First-principles data

At the MS-PBEl level, La4Ag3Zn [P4/mmm] (at 8 GPa) shows a density of states within about 0.2 eV of the Fermi level of 0.957 states/eV per atom.
At the r2SCAN+SOC level, LaRu2Si2N [I4/mmm] shows a density of states within about 0.2 eV of the Fermi level of 0.238 states/eV per atom.
According to LDA, Rb<sub>2</sub>AgBr<sub>3</sub>Cl [Amm2, No. 38] has a density of states within about 0.2 eV of the Fermi level of 0.478 states/eV per atom.
According to r²SCAN, ordered Nb<sub>0.5</sub>Ta<sub>0.5</sub>Al<sub>3</sub> [P4/mmm, No. 123] (remark: doubtful: the average over energy may be far from the value at the Fermi level itself, and can even change the other way) has a density of states within about 0.2 eV of the Fermi level of 0.126 states/eV per atom.
According to r2SCAN+SOC, cubic CaFeO<sub>3</sub> has a density of states within about 0.2 eV of the Fermi level of 0.181 states/eV per atom, a largest spin moment on one atom of 3.140 μB and a largest orbital moment on one atom, in size of 0.020 μB. Measurements on CaFeO3 (Pnma) find an ordered moment of 3.5 μB (for Fe, the larger of two Fe moments, in a spiral model, at 15 K, by neutron diffraction, on a powder).
At the HSE12 level, Zr<sub>2</sub>AuCu [I4/mmm, No. 139] shows a density of states within about 0.2 eV of the Fermi level of 0.856 states/eV per atom and a mean Fermi velocity of 5.241 10⁵ m/s.
According to r²SCAN, MnCuAl [P4/nmm, No. 129] has a density of states within about 0.2 eV of the Fermi level of 0.624 states/eV per atom.
According to revTPSS, WMo<sub>2</sub> [Fmmm, No. 69] has a density of states within about 0.2 eV of the Fermi level of 0.574 states/eV per atom and a mean Fermi velocity of 7.191 10⁵ m/s.
At the r2SCAN+SOC level, ScIn<sub>3</sub> [I4/mmm, No. 139] (with the lattice vectors of YIn<sub>3</sub>) shows a density of states within about 0.2 eV of the Fermi level of 0.565 states/eV per atom and a mean Fermi velocity of 7.016 10⁵ m/s.
According to LDA, LaCoNiAs<sub>2</sub> [I-4m2, No. 119] (uniaxially strained by -3% along [001]) has a density of states within about 0.2 eV of the Fermi level of 0.929 states/eV per atom, a spin polarisation near the Fermi level of -22.53 % and a largest spin moment on one atom of 0.208 μB.
According to r2SCAN+SOC, La<sub>2</sub>NiZn [Amm2, No. 38] has a density of states within about 0.2 eV of the Fermi level of 0.886 states/eV per atom and a mean Fermi velocity of 2.474 10⁵ m/s.
According to PBEsol, Hf<sub>2</sub>TiN [Immm, No. 71] has a density of states within about 0.2 eV of the Fermi level of 0.602 states/eV per atom, a mean Fermi velocity of 3.350 10⁵ m/s, a shear modulus (Hill average) of 85.09 GPa, a Young's modulus (Hill average) of 217.9 GPa, a Poisson's ratio (Hill average) of 0.280 and a longitudinal speed of sound in a polycrystal of 5.046 km/s.